Computed values

CdBr2, 2D sheet | DFT-LDA | calculated electronic band gap: 3.3 eV
BaTaS3 in P63/mmc, on the lattice of BaTiS3 | GGA-PBEsol | calculated electronic band gap: 0.0 eV
β-Si3N4 in P63/m, at 5 GPa | WC | calculated electronic band gap: 4.3 eV; vs measured: Si3N4 (amorphous) at ambient pressure: band gap = 5.0 eV (298 K)
NaInO2 in R-3m, (0001) plane strained biaxially by +1.6% | HSE06@PBE | calculated electronic band gap: 3.1 eV; vs measured: unstrained NaInO2 (rhombohedral delafossite, R-3m): band gap = 3.9 eV (powder, diffuse reflectance spectroscopy)
BeHg3Zn2Se6 in Cm, with the lattice vectors of BeHg3Zn2S6 | DFT-LDA (remark: doubtful: a control may not isolate what it is meant to, or may not be quite as described) | calculated electronic band gap: 0.2 eV
Pt2Ni2GeSi3 in Pm, (100) plane strained biaxially by -0.8% | GGA-PBEsol | calculated electronic band gap: 0.0 eV
Cd3Pb5O8 in Imm2 | HSE06 hybrid DFT | calculated electronic band gap: 2.3 eV
HfWO4 in P21 | revPBE | calculated electronic band gap: 0.0 eV